As measured, Mg2Si (Fm-3m) has a refractive index of 4 (at 550 nm, approximate value). r²SCANh predicts that Mg2Si (Fm-3m) (remark: of the electrons alone, at long wavelengths) has a refr. index of 3.48 and a birefringence δ of 0.000. Measurements on BaZnF4 (Cmc21) find a refractive index of 1.5214 (at 589 nm, greatest principal value). r2SCAN predicts that barium zinc fluoride (No. 36) (remark: of the electrons alone, at long wavelengths) has a refr. index of 1.55 and a birefringence δ of 0.0314. Measurements on SrSO4 (Pnma) find a refractive index of 1.622 (celestine) and a size of the birefringence of 0.009 (celestite, single crystal, at 589 nm). HSE06 predicts that celestine (strontium sulphate) (remark: of the electrons alone, at long wavelengths) has a refr. index of 1.61 and a birefringence δ of 0.00920. As measured, NaCl (Fm-3m) has a refractive index of 1.54 (approximate). r2SCAN predicts that rock-salt NaCl (r2SCAN+rVV10 optimized structure) (remark: of the electrons alone, at long wavelengths) has a refr. index of 1.56 and a birefringence δ of 0.000. RPBE gives zincospiroffite (Zn2Te3O8) (remark: it relaxed far from the starting structure; of the electrons alone, at long wavelengths) a refr. index of 1.87 and a birefringence δ of 0.350. BLYP predicts that BaY2ZnO5 (Pnma) (remark: of the electrons alone, at long wavelengths) has a refr. index of 2.10 and a birefringence δ of 0.0228. In experiments on ZnWO4 (P2/c), the refractive index is 2.19 (single crystal, at 633 nm). r2SCAN gives monoclinic zinc tungsten oxide (r2SCAN+rVV10 optimized structure) (remark: of the electrons alone, at long wavelengths) a refr. index of 2.22 and a birefringence δ of 0.156. LDA predicts that dipotassium trimolybdate (No. 15) (remark: of the electrons alone, at long wavelengths) has a refr. index of 1.89 and a birefringence δ of 0.0991. Experimentally, GaSb (F-43m) has a refractive index of 3.9. r²SCAN+rVV10 with independent particles and G0W0's gap predicts that zinc-blende GaSb (F-43m) (on the r2SCAN+rVV10 structure) (remark: at long wavelengths) has a refr. index of 3.68 and a birefringence δ of 0.000. PBE0 gives hexagonal perovskite Ba5Nb4O15 (remark: of the electrons alone, at long wavelengths) a refr. index of 2.08 and a birefringence δ of 0.120. B3LYP gives 3R-copper aluminum dioxide (remark: of the electrons alone, at long wavelengths) a refr. index of 2.11 and a birefringence δ of 0.225. In the lab, CuSO4 (Pnma) shows a refractive index of 1.7 (hydrocyanite, orthorhombic). LDA gives cupric sulfate (No. 62) (remark: of the electrons alone, at long wavelengths) a refr. index of 3.43 and a birefringence δ of 0.562. As measured, KBr (Fm-3m) has a refractive index of 1.5599 (at 589.3 nm, 293 K). RPBE predicts that rock-salt potassium bromide (No. 225) (remark: of the electrons alone, at long wavelengths) has a refr. index of 1.53 and a birefringence δ of 0.000. When Ca3Al2Si3O12 (Ia-3d) is measured, the refractive index is 1.74 (grossular garnet, at 589 nm, natural mineral). r2SCAN predicts that Ca3Al2Si3O12 (Ia-3d) (remark: of the electrons alone, at long wavelengths) has a refr. index of 1.75 and a birefringence δ of 0.000. Measurements on CoCl2 (R-3m) find a refractive index of 1.51 (at 630 nm). r²SCAN+U+rVV10 with independent particles and G0W0's gap, at 589 nm predicts that CdCl2-type CoCl2 (R-3m) (on the r2SCAN+U+rVV10 structure) has a refr. index of 1.99 and a birefringence δ of 0.0809. r²SCAN0 predicts that langasite-type strontium tantalum gallium silicate (remark: of the electrons alone, at long wavelengths) has a refr. index of 1.73 and a birefringence δ of 0.0458. As measured, NdScO3 (Pnma) has a refractive index of 2.15 (film, ellipsometry at 400 nm). r2SCAN gives neodymium scandium oxide (No. 62) (r2SCAN+rVV10 optimized structure) (remark: of the electrons alone, at long wavelengths) a refr. index of 2.13 and a birefringence δ of 0.0545. B3LYP gives monazite samarium(III) phosphate (remark: of the electrons alone, at long wavelengths) a refr. index of 1.77 and a birefringence δ of 0.0662. In experiments on BaSi2O5 (Pnma), the refractive index is 1.617 (sanbornite (β, orthorhombic), at 589 nm, single value for biaxial crystal). HSE06+D3 gives orthorhombic barium disilicate (remark: of the electrons alone, at long wavelengths) a refr. index of 1.61 and a birefringence δ of 0.0279. Measurements on Sr2Nb2O7 (Cmc21) find a refractive index of 2.17 (at 589 nm, greatest principal value). r²SCAN+D3 gives Sr2Nb2O7 (Cmc21) (remark: of the electrons alone, at long wavelengths) a refr. index of 2.09 and a birefringence δ of 0.127. PBEsol gives CaTe2O5 (P21/c) (remark: of the electrons alone, at long wavelengths) a refr. index of 1.98 and a birefringence δ of 0.182. When PbTe (Fm-3m) is measured, the refractive index is 5.48 (at 18520 nm). r²SCAN+rVV10 with independent particles and r²SCAN+rVV10's gap gives rock-salt PbTe (Fm-3m) (on the r2SCAN+rVV10 structure) (remark: at long wavelengths) a refr. index of 4.82 and a birefringence δ of 0.000. HSE06 predicts that ZnCr2O4 (Fd-3m) (on the r2SCAN+D3 structure) (remark: on the structure from r²SCAN+D3, of the electrons alone, at long wavelengths) has a refr. index of 2.09 and a birefringence δ of 0.000. In experiments on PrScO3 (Pnma), the refractive index is 2.2 (film, ellipsometry at 400 nm). PBE+D3 predicts that orthorhombic praseodymium scandium oxide (remark: of the electrons alone, at long wavelengths) has a refr. index of 2.22 and a birefringence δ of 0.0589.